Calculated properties

## In₈Sr₄O₁₅N (Pm)
r²SCAN results
a: 6.691 Å
b-axis length: 6.721 Å
lattice parameter c: 9.504 Å

## Rh₄Mo (I4/m)
r²SCAN results
a: 6.045 Å
lattice parameter c: 3.835 Å
calculated density: 12.03 g/cm^3
mean nearest-neighbour distance: 2.674 Å
minimum interatomic distance: 2.670 Å

## NbRh (Pmma)
r²SCAN results
a: 13.69 Å
b-axis length: 2.843 Å
lattice parameter c: 4.823 Å
calculated density: 10.39 g/cm^3
mean nearest-neighbour distance: 2.756 Å
minimum interatomic distance: 2.752 Å

## TiNi9Zn2 (P4/mmm)
r²SCAN results
a: 3.553 Å
lattice parameter c: 10.59 Å

## Ba₂Ir₂BSn₂ (C2/m)
r²SCAN results
a: 12.44 Å
b-axis length: 4.608 Å
lattice parameter c: 8.156 Å

## IrMn₂Si (F4̄3m)
PBEsol results
a: 5.762 Å
calculated density: 11.46 g/cm^3
mean nearest-neighbour distance: 2.495 Å
minimum interatomic distance: 2.495 Å

## NiAs-type TiSe, substitutional zinc on the titanium site, 1-in-18 replacement
r²SCAN results
a: 3.489 Å
lattice parameter c: 6.634 Å
doped-site bond distance d_avg, averaged over the 6 nearest neighbours: 2.620 Å
change in cell volume per atom: 1.924 %

## NbRuIr2 (P4/mmm)
r²SCAN results
a: 3.881 Å
lattice parameter c: 3.905 Å

## TiMo2S6 (Cm)
r2SCAN+D3(BJ) results
a: 12.21 Å
b-axis length: 3.213 Å
lattice parameter c: 9.581 Å

## Hf4Ti3CN6 (R3m), Mo substituting for Hf (site 4 of 4), 8.33% Mo
r²SCAN results
a: 3.140 Å
lattice parameter c: 53.18 Å
doped-site bond distance d_avg, averaged over the 6 nearest neighbours: 2.253 Å
change in cell volume per atom: -0.644 %

## Zn₅Cu₆Ge (P2/m), substitutional cobalt on the copper site (next to 4 Cu, 2 Ge and 6 Zn), 1-in-12 replacement
r²SCAN results
remark: doubtful: the cells may differ in a second way, such as a distortion that only some of them made, so their differences needn't come from the stated change
a: 4.132 Å
b-axis length: 5.808 Å
lattice parameter c: 6.579 Å
doped-site bond distance d_avg, averaged over the 12 nearest neighbours: 2.621 Å
change in cell volume per atom: -1.148 %

## cubic CaSiO₃ perovskite (Pm3̄m), substitutional lead on the silicon site, 1-in-8 replacement
r²SCAN results
a: 3.657 Å
doped-site bond distance d_avg, averaged over the 6 nearest neighbours: 2.008 Å
change in cell volume per atom: 7.410 %

## YZn6Ga2 (P4/mmm)
r²SCAN results
a: 4.035 Å
lattice parameter c: 8.991 Å

## ZnCu₄Sr₂Si₃ (C222), substitutional germanium on the silicon site (4-fold site), 1-in-9 replacement
r²SCAN results
a: 5.949 Å
b-axis length: 5.957 Å
lattice parameter c: 9.907 Å
doped-site bond distance d_avg, averaged over the 4 nearest neighbours: 2.517 Å
change in cell volume per atom: 0.521 %

## W₂N₃ (P6₃/mmc)
r2SCAN+D3(BJ) results
a: 2.888 Å
lattice parameter c: 15.43 Å
experimental value: a = 2.89, c = 15.286 Å

## NiFe₂ (Cmcm)
PBEsol results
a: 3.536 Å
b-axis length: 10.88 Å
lattice parameter c: 3.398 Å
calculated density: 8.657 g/cm^3
mean nearest-neighbour distance: 2.445 Å
minimum interatomic distance: 2.430 Å

## La₂SrS₂F₄ (I4/mmm)
r²SCAN results
a: 4.062 Å
lattice parameter c: 19.75 Å

## 4H-GaSe
r2SCAN+D3(BJ) results
a: 3.754 Å
lattice parameter c: 32.19 Å
experimental value: a = 3.755, c = 31.99 Å (4-layer polytype, crystal structure determination)

## GaIrY (Pnma)
r²SCAN results
a: 6.856 Å
b-axis length: 4.308 Å
lattice parameter c: 7.703 Å
calculated density: 10.24 g/cm^3
mean nearest-neighbour distance: 2.687 Å
minimum interatomic distance: 2.593 Å

## TlAuBr₄ (C2/m)
r2SCAN+rVV10 results
a: 7.726 Å
b-axis length: 12.86 Å
lattice parameter c: 4.157 Å
calculated density: 6.158 g/cm^3
mean nearest-neighbour distance: 2.606 Å
angle β between the conventional lattice vectors a and c: 109.7 °

## MnNa₂TeO₆ (R3), substitutional vanadium on the manganese site, 1-in-4 replacement
r²SCAN results
a: 5.131 Å
lattice parameter c: 15.81 Å
doped-site bond distance d_avg, averaged over the 6 nearest neighbours: 1.940 Å
change in cell volume per atom: 0.636 %

## CdSn5O6 (P1), Tl substituting for Sn (site 3 of 5), 1 in 15
r2SCAN+D3(BJ) results
a: 5.404 Å
b-axis length: 5.831 Å
lattice parameter c: 7.743 Å
doped-site bond distance d_avg, averaged over the 4 nearest neighbours: 2.538 Å
change in cell volume per atom: 1.557 %

## Ge3Si (P21/m), Sb substituting for Ge (site 4 of 6), 1 in 24
r²SCAN results
a: 6.944 Å
b-axis length: 3.980 Å
lattice parameter c: 13.00 Å
doped-site bond distance d_avg, averaged over the 4 nearest neighbours: 2.611 Å
change in cell volume per atom: 1.934 %

## MgTe (F-43m)
HSE06 results
a: 6.463 Å
experimental value: a = 6.42 Å (zincblende)